Simulation summary

trigonal Ga1 N3 Sc1 Y1 (P3m1, No. 156) by PBE+SOC -> conduction-band effective mass 0.36 m_e
trigonal Ca1 Ga1 Ge1 H1 (P3m1, No. 156) by DFT-PBEsol (remark: doubtful: the gap is so narrow that the bands may be inverted) -> conduction-band effective mass 0.22 m_e
cubic CdTe by PBEsol+D3 -> conduction-band effective mass 0.05 m_e [lab value: electron mass = 0.0963 m_e (zincblende, band edge)]
cubic SrCl2 by PBE+D3(BJ) -> conduction-band effective mass 0.38 m_e
cubic ordered Rb0.5K0.5MgF3 (Fm-3m, No. 225) by DFT-PBEsol -> conduction-band effective mass 0.49 m_e
tetragonal ordered CuI0.5Cl0.5 (P-4m2, No. 115) by DFT-PBE -> conduction-band effective mass 0.19 m_e
rhombohedral Na1 S2 Tl1 (R-3m, No. 166) by DFT (r2SCAN) -> conduction-band effective mass 0.41 m_e
tetragonal AgGaS2 by GLLB-SC -> conduction-band effective mass 0.18 m_e
zinc-blende Si0.5Ge0.5 by GLLB-SC -> conduction-band effective mass 0.27 m_e
rhombohedral Br1 K1 O3 (R3m, No. 160), +2.4% biaxial strain parallel to (0001) by WC -> conduction-band effective mass 0.70 m_e
vacancy-ordered double perovskite Rb2ZrCl6 (Fm-3m), on the lattice of Rb2TiCl6 by WC -> conduction-band effective mass 1.83 m_e
antifluorite Rb2S (Fm-3m, No. 225) by DFT (r2SCAN) -> conduction-band effective mass 0.36 m_e
hexagonal Li3P (P63/mmc, No. 194) by DFT (r2SCAN) -> conduction-band effective mass 0.31 m_e
cubic K1 O3 Ta1 (Pm-3m, No. 221) by LAK -> conduction-band effective mass 0.44 m_e [lab value: electron mass = 0.69 m_e (perovskite)]
rhombohedral Be1 Hg1 S2 (R3m, No. 160) by GLLB-SC -> conduction-band effective mass 0.19 m_e
tetragonal Be1 S2 Zn1 (P-4m2, No. 115) by DFT (r2SCAN) -> conduction-band effective mass 0.41 m_e
trigonal ordered Cd0.5Zn0.5Te (P3m1, No. 156) by rSCAN -> conduction-band effective mass 0.10 m_e
t-ZrO2, +2% uniaxial strain parallel to [110] by mBJ -> conduction-band effective mass 0.97 m_e
tetragonal Al2 Ga1 N3 (I4/mmm, No. 139) by rev-vdW-DF2 -> conduction-band effective mass 0.46 m_e
2H-SnS2 (P-3m1, No. 164), under biaxial strain of +1% in the (0001) plane, other dimensions fixed by LDA (VWN) -> conduction-band effective mass 0.37 m_e
trigonal ordered Mg0.5Zn0.5O (P3m1, No. 156), +1.5% uniaxial strain parallel to [0001] by DFT (r2SCAN) -> conduction-band effective mass 0.28 m_e
rock-salt SrS (Fm-3m, No. 225) by LAK -> conduction-band effective mass 0.44 m_e
TlCl (Fm-3m) by PBE+SOC -> conduction-band effective mass 0.35 m_e [lab value: TlCl (Pm-3m): electron mass = 0.56 m_e (polaron mass, low temperature, cyclotron resonance)]
tetragonal Bi2 O2 Se1 (I4/mmm, No. 139), under biaxial strain of +2.25% in the (001) plane, other dimensions fixed by PW91 (remark: doubtful: the gap is so narrow that the bands may be inverted) -> conduction-band effective mass 0.15 m_e [lab value: unstrained Bi2 O2 Se1 (I4/mmm): electron mass = 0.37 m_e (along c)]
GeS2 (I-42d), on the lattice of GeSe2 by DFT (LDA) (remark: doubtful: it relaxed to a cell whose proportions differ from the given one's by over 8%) -> conduction-band effective mass 0.42 m_e
tetragonal Al2 As1 Ga1 P2 (I-4m2, No. 119) by DFT-PBEsol (remark: doubtful) -> conduction-band effective mass 0.33 m_e
CaC2 (I4/mmm), at 15 GPa by DFT-PBEsol (remark: doubtful: the gap is so narrow that the bands may be inverted) -> conduction-band effective mass 0.35 m_e
trigonal Al5 B1 N6 (P31m, No. 157) by DFT-PBEsol (remark: doubtful) -> conduction-band effective mass 0.34 m_e
Sr2ZnN2 (I4/mmm), +2.25% biaxial strain in the (001) plane, other dimensions held by vdW-DF-C09 -> conduction-band effective mass 0.31 m_e
rock-salt SrSe (Fm-3m) by AM05 -> conduction-band effective mass 0.38 m_e
trigonal Al1 In1 N3 Sc1 (P3m1, No. 156) by DFT-PBEsol -> conduction-band effective mass 0.52 m_e
wurtzite BN, +1.5% shear, axes [11-20] and [0001] by DFT-PBEsol -> conduction-band effective mass 0.41 m_e